DFT results

When the (211) BiCoTe surface (P213) (NM calculation) is calculated with r²SCAN+rVV10 (remark: may be polar), the surface energy is 1.1 J m-2.
We ran HSE06 on K3MgBiCN2 (P3m1) and found that its calculated bandgap is 1.1 eV.
We ran r2SCAN on NiV2Se6 (C2/m) and found that its bulk modulus B0 is 30 GPa.
When pyrochlore Y2Mn2O7 is calculated with r²SCAN+U, the formation energy is -2.9 eV per atom.
When LuAgV2Te4 (P21/m) (temperature: 300) is calculated with Boltzmann equation in r²SCAN (remark: without scattering by spins), the κl,avg (300 K, phonon BTE, r2SCAN) is 0.85 W/mK, the lattice thermal conductivity along the least conductive direction at 300 K (BTE, r2SCAN) is 0.57 W/mK and the ratio of maximum to minimum directional lattice thermal conductivity at 300 K from the Boltzmann transport equation with the r2SCAN functional is 1.90.
When ZrN (Fm-3m) is measured, the bulk modulus is 216 GPa (single crystal, from measured single-crystal elastic constants). When zirconium mononitride (P63/mmc) is calculated with r2SCAN, the bulk modulus B0 is 259 GPa.
When ScBe2C2 (P-3m1) is calculated with r2SCAN, the bulk modulus B0 is 184 GPa.
We ran r2SCAN on SnSb4As3 (R3m) and found that its bulk modulus B0 is 34 GPa.
When dysprosium cobaltite (Pnma) is calculated with r²SCAN+U (remark: 4f moments left out), the magnetization M is 0.0 Bohr magnetons per atom.
When ordered Hg0.5Zn0.5As2 (Pc) (gap: own, wavelength: 1064, thickness: 500) is calculated with r2SCAN, the calculated energy of the absorption threshold above the fundamental gap is 0.09 eV, the calculated EP at the smallest direct gap is 2.08 eV, the n(1064 nm) is 3.67 and the birefringence Δn at 1064 nm is 0.095.
When CuZnAuSiTe4 (I-4) is calculated with perturbation theory (r²SCAN), the optical dielectric constant (AMSET input) is 12.2.
We ran PBEsol on the (221) VWTc2 surface (Fm-3m) and found that its electron work function is 4.3 eV.